Calculated properties

compound, symmetry, case, experiment, functional, remark, result
tetragonal YNbO4, "I41/a, No. 88", -, YNbO4 (C2/c): volume 12.36 Å³/atom (diffraction), SevenNet-0 (machine-learned potential), -, atomic volume 12.8 Å3/atom
RbNdS2, R-3m, -, -, TASK, "doubtful: the run may have ended in a false, metastable or unconverged electronic or spin state", calculated bandgap 0.00 eV
tetragonal Sr2OTe, "P4/nmm, No. 129", -, -, DFT (r2SCAN), doubtful: two programs disagree under PBEsol, calculated bandgap 2.38 eV
cubic ZrTiMn4, "F-43m, No. 216", -, -, mBEEF, doubtful, calculated bandgap 0.00 eV
Cd2HfAlPd4, P4/mmm, 1 + 1 superlattice, -, MS-B86bl, -, electronic density of states near the Fermi level (within about 0.4 eV) 0.443 states/eV per atom
tetragonal MoWCoNi, "P4/nmm, No. 129", 1 + 1 superlattice, -, DFT (LDA), -, magnetization M 0.00 μB/atom
tetragonal LaCePt8, "P4/nmm, No. 129", 2 + 2 superlattice, -, DFT (r2SCAN), -, E_form -0.61 eV atom⁻¹
orthorhombic SnGeO4, "Cmmm, No. 65", -, -, DFT-PBEsol, -, median optical transition energy 8.784 eV
tetragonal Hg2SnGeP4, "I-4, No. 82", -, -, MACE-MPA-0 (machine-learned potential), -, E_form 0.04 eV atom⁻¹
monoclinic SrLiBiTe3, "P21/m, No. 11", -, -, DFT-PBEsol, -, harmonic average of the effective mass of holes over crystal directions 0.571 mₑ
monoclinic Ta5Nb5Ru2, "P2/c, No. 13", 2 + 2 superlattice, -, DFT-PBEsol, -, E_form -0.19 eV atom⁻¹
SnZnS2, -, "sheet, two layers, turned 180°, S over S", -, r2SCAN+rVV10, doubtful, work function φ 3.32 eV
cubic PtGeSe, "P213, No. 198", -, -, DFT (LDA), doubtful: it includes the strain energy of another functional's geometry, E_form -0.59 eV atom⁻¹
A15 Mo3Ga, "Pm-3n, No. 223", -, "volume 15.05 Å³/atom (45 K, diffraction)", PET-MAD-S 1.6 (machine-learned potential), -, atomic volume 15.1 Å3/atom
cubic RuGe, "Pm-3m, No. 221", -, -, rSCAN, doubtful: it includes the strain energy of another functional's geometry, E_form -0.23 eV atom⁻¹
AgAuCu2Co2Sn2, Pmmm, 1 + 1 superlattice, -, hybrid DFT (HSE06), -, E_form 0.28 eV atom⁻¹
rhombohedral CsSbTe2, "R3m, No. 160", -, -, PBEsol+D3(BJ), doubtful: it includes the strain energy of another functional's geometry, E_form -0.56 eV atom⁻¹
hexagonal Ru2BC, "P-6m2, No. 187", 3 + 3 superlattice, -, MACE-MPA-0 (machine-learned potential), -, E_form 0.10 eV atom⁻¹
rhombohedral ZrTiIr6, "R-3m, No. 166", 2 + 2 superlattice, -, MACE-MPA-0 (machine-learned potential), -, Voigt–Reuss–Hill shear modulus 164.6 GPa; polycrystalline Young's modulus (Hill) 415.7 GPa; isotropic Poisson ratio (VRH) 0.262; longitudinal sound speed in the polycrystalline material 5.391 km s⁻¹; polycrystalline shear wave velocity 3.060 km s⁻¹; Debye temperature derived from elastic moduli 408.4 K
monoclinic TaNiPt, "C2/m, No. 12", 2 + 2 superlattice, -, PBEsol+DMFT, -, highest long-lived on-site d-electron moment in the paramagnetic (PM) phase 0.052 μB; largest unscreened (instantaneous) d-shell local moment 1.044 μB; mass enhancement m*/m 1.127
TaSeS, R-3m, 2 + 2 superlattice, -, r2SCAN+D3(BJ), -, ρ_calc 7.671 g/cc; average nearest-neighbor distance 2.529 Å; lattice parameter a 3.423 Å; cell parameter along the c axis 37.38 Å; mean bond length at the Se site for 3-fold coordination 2.580 Å; mean bond length at the S site for 3-fold coordination 2.477 Å
cubic TiCo, "Pm-3m, No. 221", -, "formation enthalpy -82.6 kJ/mol, or -0.428 eV/atom (298 K, direct synthesis calorimetry)", MS-PBEl, -, E_form -0.53 eV atom⁻¹
monoclinic Hf4V, "C2/m, No. 12", -, -, DFT (r2SCAN), -, ρ_calc 12.12 g/cc; average nearest-neighbor distance 2.803 Å; lattice parameter a 14.12 Å; unit-cell edge length b 4.848 Å; cell parameter along the c axis 3.136 Å; lattice parameter β (conventional cell) 102.5 °
monoclinic LaTaO4, "P2/c, No. 13", -, -, SevenNet-0 (machine-learned potential), -, E_form -3.30 eV atom⁻¹